Computed values

Formula, Space group, Case, Theory, Remark, Result, experimental value
wurtzite CdTe, -, -, r2SCAN+rVV10, -, mass density 5.75 g cm⁻³; E_hull (compound itself excluded from the hull) -289 meV per atom; atomization energy per atom 2.41 eV per atom, "density = 5.9 g/cm³ (wurtzite, 300 K); CdTe (zincblende, F-43m): cohesive energy = 2.08 eV per atom"
Tl4SiO4, "I41/a, no. 88", -, HSE06, -, calculated lowest direct bandgap 3.12 eV; calculated band gap including spin-orbit coupling 2.97 eV, -
zircon-type ScPO4, -, -, r2SCAN, -, ΔEf -3.16 eV per atom, -
WPt, Pmma, -, r2SCAN, -, net spin moment 0.00 μ_B/atom, -
Li2CrNbV2O8, "C2/c, no. 15", -, r2SCAN+U, -, energy gain of the most stable altermagnetic configuration over the lowest non-altermagnetic one -0.1 meV per magnetic atom, -
Zn2SiO4-III, Pnma, -, HSE06, -, calculated lowest direct bandgap 4.66 eV; mass density 4.20 g cm⁻³; E_hull (compound itself excluded from the hull) 13 meV per atom, "Zn2SiO4 (willemite, R-3): band gap = 5.4 eV, density = 4 g/cm³ (specific gravity of mineral)"
Cd3InCr8AsSe3S12, "Pm, no. 6", -, HSE06, -, calculated band gap 1.24 eV, -
CoGaSe3, "P21, no. 4", -, r2SCAN+rVV10, -, mean atomic volume 22.3 Å3/atom, -
NbPO5, C2/c, -, r2SCAN, -, net spin moment 0.00 μ_B/atom, -
YMgFe2, Pmma, -, r2SCAN, -, mass density 4.89 g cm⁻³; E_hull (compound itself excluded from the hull) 59 meV per atom; atomization energy per atom 3.79 eV per atom; DOS at EF 0.72 per eV per atom, -
Na2IrO4, Pbca, -, HSE06, the magnetic order is undecided, maximum magnetic moment on an individual atom 1.02 Bohr magnetons; magnetic polarization J 0.00 T; energy gain of the FM state over the most stable alternative spin configuration 1 meV per magnetic atom, -
NiZn2Al, "P3m1, no. 156", -, r2SCAN, -, mass density 6.59 g cm⁻³; E_hull (compound itself excluded from the hull) 80 meV per atom; atomization energy per atom 3.08 eV per atom; DOS at EF 0.25 per eV per atom, -
MgZr(BO3)2, R-3, -, AFQMC on cohesion (against r2SCAN), -, auxiliary-field quantum Monte Carlo correction to the cohesive energy 0.00 eV per atom, -
marcasite FeTe2, Pnnm, -, r2SCAN, -, calculated band gap 0.43 eV, band gap = 0.35 eV (electrical transport)
Fe5OsAl2, "P42/mcm, no. 132", -, r2SCAN, -, net spin moment 1.63 μ_B/atom, -
Ca2Sn, "P-62m, no. 189", start: HSE06, G0W0@HSE06 with spin-orbit coupling, -, "E_inv (G0W0, negative for inverted bands) 0.61 eV", -